Computed values

Pb₃ZrTi₂O₉ (#99) (+2.25% (001) biaxial strain) was studied in B3LYP, where its theoretical smallest direct gap equals 3.943 eV.
When MnTe (Fm-3m) is measured, the volume is 26.73 Å³/atom (diffraction). manganese telluride (#194) was studied in GGA-PBEsol (remark: not the ground state; doubtful), where its volume per atom equals 20.1 A^3/atom.
Cd₂CrMoO₈ (#119) was studied in r²SCAN (remark: doubtful), where its E_f equals -1.75 eV/atom.
Rb4ZnHgCl8 (Pm) (on the lattice of Cs4ZnHgCl8) was studied in HSE06@PBE, where its theoretical smallest direct gap equals 4.438 eV.
In the lab, SnO (P4/nmm) shows a formation enthalpy of -280.7 kJ/mol (298 K). Within r²SCAN, alpha-tin monoxide (remark: doubtful: it includes the strain energy of another functional's geometry) is found to have an E_f of -1.43 eV/atom.
Within WC, ZrSi₂O₆ (#5) (uniaxial strain ε = +2% along [100]) is found to have a volume per atom of 15.9 A^3/atom.
ordered Na₀.₅Li₀.₅NbO₃ (#146) ((112̄0) plane strained biaxially by +2%, remaining dimensions unchanged) was studied in vdW-DF-C09, where its theoretical smallest direct gap equals 2.989 eV.
YScAl₂N₄ (#25) (-3% (001) biaxial strain) was studied in GGA-PBE, where its hole effective mass (harmonic mean over directions) equals 0.433 m_0, its strain energy equals 28.77 meV atom⁻¹ and its half-trace of the in-plane stress tensor (compression negative) equals -14.48 GPa.
Within GGA-PBEsol, NaLi5P2 (P3m1) (-1% biaxial strain in the (0001) plane) is found to have a frequency of the lowest Γ-point optical mode (negative values denote imaginary frequencies) of 118.9 cm-1, a mean clamped-ion dielectric constant of 6.920 and a directionally averaged long-wavelength refractive index of 2.631.
Within rev-vdW-DF2, Ge2Ga2Te5 (P-3m1) (-1.5% biaxial strain in the (0001) plane) is found to have a lattice strain Δd/d_0 of the (0001) planes of 1.538 %.
HfZr2GeO8 (Amm2) (at 6 GPa) was studied in r²SCAN, where its maximum distance from Zr to its first-shell neighbors equals 2.049 angstrom and its (V − V_0)/V_0 equals -3.183 %.
Sb₂CO₅ (#44) (P = 3 GPa) was studied in LDA, where its m_e* equals 0.54 m_0.
Sc₂Fe₂₁B₆ (#225) was studied in GGA-PBE, where its volume per atom equals 10.6 A^3/atom.
Within r²SCAN, TiNiSi₂ (#123) is found to have a volume per atom of 12.5 A^3/atom.
ordered Ga₀.₅Al₀.₅As₀.₅P₀.₅ (#8) was studied in LDA (remark: doubtful: the result may owe much to the strain of another method's geometry), where its m_e* equals 0.13 m_0.
ordered Mg₀.₅Zn₀.₅O (#156) was studied in GGA-PBEsol, where its volume per atom equals 9.5 A^3/atom.